Sr<sub>3</sub>Fe<sub>2</sub>TeO<sub>9</sub> in P-3c1, trigonal was studied in r²SCAN, where its volume per atom equals 12 A^3/atom.

YBi<sub>2</sub>O<sub>4</sub>Cl in P4/mmm, tetragonal was studied in r2SCANh, where its volume per atom equals 17 A^3/atom. In experiments on it, the volume is 16.46 Å³/atom (diffraction).

Within GGA-PBE, Ag<sub>2</sub>Ba<sub>9</sub>Se<sub>8</sub> in R-3m, rhombohedral (NM calculation) is found to have a volume per atom of 36 A^3/atom.

Within r²SCAN, Na2SiB3 in R-3m is found to have a volume per atom of 15 A^3/atom.

LiCuBeS<sub>2</sub> in Fdd2, orthorhombic was studied in r2SCANh, where its volume per atom equals 15 A^3/atom.

Within rev-vdW-DF2, Bi<sub>2</sub>TiO<sub>5</sub> in I4mm, tetragonal is found to have a volume per atom of 17 A^3/atom.

Rb2LiAlF6 in Fm-3m was studied in GGA-PBEsol, where its volume per atom equals 13 A^3/atom.

Within GGA-PBE, K<sub>3</sub>BAs<sub>2</sub> in C2/c, monoclinic is found to have a volume per atom of 32 A^3/atom.

Within r2SCAN+U+rVV10, VO2(M1) in P21/c is found to have a volume per atom of 10 A^3/atom. In experiments on it, the volume is 9.79 Å³/atom (diffraction).

MoF<sub>3</sub> (molybdenum(III) fluoride) in P-62c, hexagonal was studied in r²SCAN, where its volume per atom equals 14 A^3/atom. Experiment gives MoF3 (Pm-3m) a volume of 14.81 Å³/atom (diffraction).

Ni<sub>7</sub>O<sub>8</sub> in P2<sub>1</sub>/m, monoclinic was studied in r2SCAN+U, where its volume per atom equals 9 A^3/atom.

Within r²SCAN, Ba4U2Sb3S3 in P-6m2 is found to have a volume per atom of 34 A^3/atom.